First-principles data

## CdCrPa2O8 (I-4)
r2SCAN meta-GGA results
theoretical E_g (direct): 1.75 eV
theoretical fundamental gap including spin–orbit effects: 1.56 eV

## C6H12PN3 (R3m)
HSE06 hybrid DFT results
theoretical E_g (direct): 5.23 eV
theoretical fundamental gap including spin–orbit effects: 5.09 eV

## Sr2YCu2CoO7 (Fmmm)
HSE06 hybrid DFT results
theoretical E_g (direct): 2.94 eV

## V2LiNaO6 (C2/c, #15)
r2SCAN meta-GGA results
theoretical E_g (direct): 3.57 eV

## SrNa2Br4 (Imma, #74)
HSE06 hybrid DFT results
theoretical E_g (direct): 5.48 eV
theoretical fundamental gap including spin–orbit effects: 5.35 eV
theoretical spin-orbit-corrected direct band-gap energy: 5.35 eV

## LiK2PS4 (Fddd, #70)
HSE06 hybrid DFT results
theoretical E_g (direct): 3.68 eV
theoretical fundamental gap including spin–orbit effects: 3.61 eV

## PuTl4S4 (C2/m, #12)
HSE06 hybrid DFT results
theoretical E_g (direct): 1.23 eV

## C14H8O3 (P21212)
r²SCAN+rVV10 results
theoretical E_g (direct): 3.24 eV

## Al2K2Si3S10 (Fdd2, #43)
r²SCAN+rVV10 results
theoretical E_g (direct): 3.72 eV

## half-Heusler SnPtHf
HSE06 hybrid DFT results
theoretical E_g (direct): 2.46 eV
theoretical fundamental gap including spin–orbit effects: 1.12 eV
theoretical spin-orbit-corrected direct band-gap energy: 2.50 eV

## CeS2H2Cl (P21/m, #11)
r2SCAN meta-GGA results
theoretical E_g (direct): 1.01 eV

## VSc3Mg2S8 (R-3m, #166)
r2SCAN meta-GGA results
theoretical E_g (direct): 0.76 eV

## Co2BaN2 (I4/mcm, #140)
HSE06 hybrid DFT results
theoretical E_g (direct): 1.43 eV

## Mn9P8O32 (P-1, #2)
HSE06 hybrid DFT results
theoretical E_g (direct): 0.55 eV

## RhCo2NiO6 (R3, #146)
HSE06 hybrid DFT results
theoretical E_g (direct): 0.37 eV

## IrRh2Li3O6 (C2/m, #12)
r2SCAN meta-GGA results
theoretical E_g (direct): 1.65 eV
theoretical fundamental gap including spin–orbit effects: 1.43 eV

## NaAuI4O12 (P1, #1)
r2SCAN meta-GGA results
theoretical E_g (direct): 2.59 eV
theoretical fundamental gap including spin–orbit effects: 2.56 eV
lab value: band gap = 2.6 eV

## Ba11Cd6Sb12 (C2/m)
r²SCAN+rVV10 results
theoretical E_g (direct): 0.45 eV
theoretical fundamental gap including spin–orbit effects: 0.32 eV

## SnIn3Rb3O8 (R-3m, #166)
HSE06 hybrid DFT results
theoretical E_g (direct): 3.84 eV
theoretical fundamental gap including spin–orbit effects: 3.72 eV
theoretical spin-orbit-corrected direct band-gap energy: 3.84 eV

## Al2Sr5Si2N8 (Pbcn, #60)
HSE06 hybrid DFT results
theoretical E_g (direct): 3.72 eV
theoretical fundamental gap including spin–orbit effects: 3.72 eV

## GaInK2Br4 (P2/m, #10)
HSE06 hybrid DFT results
theoretical E_g (direct): 3.35 eV
theoretical fundamental gap including spin–orbit effects: 3.29 eV

## Zn3WN4 (Pmn21)
GW (G0W0 from r²SCAN) results
theoretical E_g (direct): 4.02 eV
quasiparticle weight at the valence band maximum: 0.77
quasiparticle renormalization factor Z at the CBM: 0.81
theoretical fundamental gap including spin–orbit effects: 3.77 eV
theoretical spin-orbit-corrected direct band-gap energy: 4.02 eV
lab value: band gap = 4.0 eV (powder, diffuse reflectance)

## Pb3B2O6 (C2/m, #12)
HSE06 hybrid DFT results
theoretical E_g (direct): 3.95 eV
theoretical fundamental gap including spin–orbit effects: 3.57 eV
theoretical spin-orbit-corrected direct band-gap energy: 3.77 eV

## PdBa2H4 (Pnma, #62)
r2SCAN meta-GGA results
theoretical E_g (direct): 1.94 eV